DFT results

- AlTaOs2 (Fm-3m, #225): Meep, on r2SCAN wire-grid extinction ratio at 365 nm 53.2 dB, wire-grid transmittance at 365 nm 48 %
- Cu2Y5Te2 (Cmce, #64), (100) face: r2SCAN+rVV10 surface energy 0.6 J/m²
- Zr4BN3 (Pm-3m): r2SCAN spread of the superconducting gap over the Fermi surface in r2SCAN 62 %, coherence length without defects 111 nm, London penetration depth without defects in r2SCAN 47 nm, product of λ and the phonons' mean square energy in r2SCAN 1065 meV², logarithmic mean energy of the phonons that couple in r2SCAN 31.1 meV
- Bi2Sr4O (I4mm, #107): r2SCAN density 5.86 g/cm³, energy above competing phases -66 meV/atom, cohesive energy 3.80 eV/atom
- BaPd3Au2 (P6/mmm): Eliashberg theory (on r2SCAN's linear response, with PBEsol's spin-orbit correction) Sommerfeld coefficient γ in r2SCAN, with any correction for spin-orbit coupling 7.68 mJ/(mol K²), superconducting temperature by anisotropic Eliashberg theory in r2SCAN, with any correction for spin-orbit coupling 0.0 K, electron-phonon coupling λ in r2SCAN, with any correction for spin-orbit coupling 0.24, superconducting temperature by isotropic Eliashberg theory in r2SCAN, with any correction for spin-orbit coupling 0.0 K, product of λ and the phonons' mean square energy 23.5 meV², logarithmic mean energy of the phonons that couple in r2SCAN, with any correction for spin-orbit coupling 8.1 meV
- MoLaN3 (C2/c, #15): r2SCAN bulk modulus 92 GPa
- MnK2Se2 (Ibam, #72): r2SCAN volume 30 Å³ per atom; vs experimental value: volume = 30.44 Å³/atom (diffraction)
- delta3-MoN, (20-21) face: r2SCAN surface energy 2.4 J/m²
- K2GeSi6O15 (P-1, #2): r2SCAN bulk modulus 76 GPa
- MgS (F-43m, #216): Boltzmann equation in r2SCAN+rVV10 share of the lattice thermal conductivity that is tunnelling between modes at 300 K by the Boltzmann equation in r2SCAN 0.00 %, ratio of the best direction's lattice thermal conductivity to the worst's at 300 K by the Boltzmann equation in r2SCAN 1.00, lattice thermal conductivity in its worst direction at 300 K by the Boltzmann equation in r2SCAN 41.91 W/(m K), mean width of the phonons, as a share of their frequency, at 300 K by the Boltzmann equation in r2SCAN 0.70 %, mean lattice thermal conductivity in r2SCAN with dispersion forces at 300 K 41.91 W/(m K)
- Fe3MnZr2 (R-3m, #166): r2SCAN magnetic moment 1.2 μB per atom
- RuZrBiO6 (P312, #149), temperature: 300: PBEsol (remark: without scattering by spins) lattice thermal conductivity in its best direction at 300 K by the Boltzmann equation in PBEsol 3.12 W/(m K), mean lattice thermal conductivity with one isotope of each element at 300 K by the Boltzmann equation in PBEsol 3.03 W/(m K), lattice thermal conductivity along a at 300 K by the Boltzmann equation in PBEsol 3.12 W/(m K), lattice thermal conductivity along b at 300 K by the Boltzmann equation in PBEsol 3.12 W/(m K), lattice thermal conductivity along c at 300 K by the Boltzmann equation in PBEsol 2.84 W/(m K)